With HSEsol, we obtain for a (11-20)-oriented Al3PAs2 surface in P3m1, #156 (6.0 Å slab) a calculated band gap of 1.0 eV.
Calculations on the (11-20) surface of SnSi3 in R3m (6.1 Å film, hydrogen-capped) with RPBE yield a calculated band gap of 1.6 eV.
Calculations on a (110)-oriented CuHf surface in Pm-3m, #221 (4.5 Å slab) with PBEsol yield a calculated band gap of 0.0 eV.
With r2SCAN, we obtain for Cd8ZnHg3S2Se10 in P1 a calculated band gap of 0.7 eV.
With WC, we obtain for a (111)-oriented fluorite-type BaF2 surface (10.9 Å slab) (remark: doubtful) a calculated band gap of 6.8 eV. Experimentally, bulk BaF2 (Fm-3m) has a band gap of 10.6 eV.
Calculations on a (100)-oriented SiGe surface in Pmma, #51 (H-terminated 7.9 Å slab) with HSE06@PBE yield a calculated band gap of 1.9 eV. In experiments on Si0.5Ge0.5 (alloy, amorphous), the optical gap is 1.45 eV (film, hydrogenated a-Si,Ge:H, about 50 at.% Ge, glow discharge, Tauc plot).
With revPBE, we obtain for a (110)-oriented PtRh surface in P4/mmm, #123 (7.7 Å slab) a calculated band gap of 0.0 eV.
Calculations on a thin film exposing the (001) face of InSc2N3 (~10 Å thick ({110} of the parent cubic lattice), outermost Sc replaced by Al) with HSE06 yield a calculated band gap of 1.0 eV.
With LDA, we obtain for the (010) surface of MgSnO2 in P21/m (5.3 Å film) a calculated band gap of 1.4 eV.
With PBE, we obtain for the (001) surface of beta-Sn in I41/amd (8.9 Å film) a calculated band gap of 0.0 eV. When bulk Sn (I41/amd) is measured, the band gap is 0 eV (a metal, no gap).
With PBE+D3(BJ), we obtain for β-Sn3N4 a calculated band gap of 0.3 eV. As measured, Sn3N4 (Fd-3m) has a band gap of 1.6 eV (powder, soft X-ray absorption and emission spectroscopy).
Calculations on a 2D sheet of rhombohedral Bi2Se3 (3-layer) with PBE0@PBE yield a calculated band gap of 1.4 eV. In experiments on Bi2Se3 (tetradymite-type layered, R-3m), the optical gap is 0.82 eV (few layers, film, 2 layers, optical absorption).
With PBE0@PBE, we obtain for ZnCd4Te5 in Imm2, #44 a calculated band gap of 2.0 eV. In the lab, ZnCd4Te5 (alloy, F-43m) shows a band gap of 1.57 eV (300 K, optical transmission cut-on).
Calculations on a (101)-oriented InTe surface in I4/mcm, #140 (8.1 Å slab) with HSEsol yield a calculated band gap of 0.6 eV. When bulk InTe (I4/mcm) is measured, the band gap is 0.22 eV (polycrystal, optical absorption).
Calculations on a 2D sheet of Ga2TeS with PBEsol yield a calculated band gap of 1.8 eV.
With LDA, we obtain for the (11-20) surface of BeGePAs in R3m (7.6 Å film) a calculated band gap of 0.3 eV.
Calculations on SnSiO4 in Cmmm, #65 with PBE0@PBE yield a calculated band gap of 4.9 eV.
Calculations on GeSiC2 in P3m1, #156 with LAK yield a calculated band gap of 3.1 eV.
Calculations on a sheet of CuSe in Pmmn (1 layer) with LDA yield a calculated band gap of 0.0 eV.
Calculations on the (100) surface of GeSi5 in I-4m2 (5.8 Å film, hydrogen-capped) with LDA yield a calculated band gap of 1.4 eV.
Calculations on AsPNb2O8 in Pc, #7 with HSE06@PBE yield a calculated band gap of 3.8 eV.
With PBE, we obtain for galena (PbS) a calculated band gap of 0.4 eV. Experimentally, it has a band gap of 0.4 eV (bulk).
Calculations on a 2D sheet of SbAsI6 in R3, #146 (2-layer) with revPBE+D3(BJ) yield a calculated band gap of 2.1 eV.
With PW91, we obtain for a (100)-oriented Ge3Si2C surface in Imm2, #44 (7.3 Å slab) a calculated band gap of 0.0 eV.